Simulation summary

[HSE03] monoclinic InNbO4 (010), film 5.8 angstroms in thickness: ionization energy = 8.07 eV
[HISS] corundum-type V2O3 (space group R-3c), (10-11) surface, 4.0 Å film (remark: doubtful): ionization energy = 6.19 eV
[AM05] chalcopyrite ZnSnN2 (110), film 8.4 angstroms in thickness: ionization energy = 5.20 eV
[r²SCAN] MnPdO4 (space group C2/m), sheet, 2 layers (remark: not the ground state): ionization energy = 8.04 eV
[r²SCAN] SrGeTeO6 (space group P312), (11-20) surface, 10.2 Å film: ionization energy = 7.10 eV
[GGA-PBEsol] Zn2WO4 (001) (space group C2/c), film 4.3 angstroms in thickness (remark: doubtful: the cells may differ in a second way, such as a distortion that only some of them made, so their differences needn't come from the stated change): ionization energy = 5.24 eV
[r2SCAN+D3(BJ)+SOC] ordered Sn0.25Ge0.75 (110) (space group I-42d), 4.2 Å layer with hydrogen surface passivation: ionization energy = 5.02 eV
[r2SCAN+D3(BJ)] K2MgGeS4 (100) (space group C2), film 10.6 angstroms in thickness: ionization energy = 6.00 eV
[r²SCAN] RbAg2Cl3, thin film exposing the (010) face, ca. 8 Å thick, in the ordered crystal's own setting, outermost Ag sites occupied by Na: ionization energy = 5.65 eV
[HSE06] ordered Si0.5Ge0.5 (010) (space group P2_1/m), 3.9 Å layer with hydrogen surface passivation: ionization energy = 5.37 eV
[GGA-PBEsol] ScIn2N3 (010) (space group Immm), film 9.3 angstroms in thickness: ionization energy = 4.23 eV
[LDA] SnZrBr6 (space group C2/m), ultrathin sheet, 1-layer-thick film: ionization energy = 6.55 eV
[LDA] SrAuBi (11-20) (space group P6_3mc), film 4.8 angstroms in thickness: ionization energy = 3.70 eV
[TPSS] GeS2 (space group Fdd2), (010) surface, 9.4 Å film: ionization energy = 6.31 eV
[WC] BeTlCl3 (space group C2/m), (110) surface, 13.5 Å film: ionization energy = 6.89 eV
[GGA-PBEsol] KCrS2 (11-20) (space group P-3m1), film 7.2 angstroms in thickness: ionization energy = 3.13 eV
[HISS+SOC] CdSiP2 chalcopyrite (110), film 18.0 angstroms in thickness: ionization energy = 6.20 eV
[BEEF-vdW] KMnCl3 (space group P4/mbm), (100) surface, 6.9 Å film (remark: not the ground state): ionization energy = 5.44 eV
[HISS] NaHgPS4 (100) (space group I-4), film 15.9 angstroms in thickness (remark: doubtful: the cells may differ in a second way, such as a distortion that only some of them made, so their differences needn't come from the stated change): ionization energy = 6.58 eV
[r²SCAN] ordered Cd0.5Zn0.5S (110) (space group Pmn2_1), film 13.7 angstroms in thickness: ionization energy = 6.18 eV
[MS1] ZnSiSb2 (space group I-42d), (110) surface, 6.4 Å film: ionization energy = 4.88 eV
[HSE06] K2AgVS4 (010) (space group Fddd), film 6.4 angstroms in thickness: ionization energy = 5.30 eV
[MGGAC] SnI2 (space group C2/m), ultrathin sheet, layer count 2: ionization energy = 6.15 eV; vs experimental value: SnI2 (C2/m): ionisation energy = 5.64 eV (film, UPS)
[LDA] MgBrAt (space group C2/m), ultrathin sheet, 1-layer-thick film: ionization energy = 6.33 eV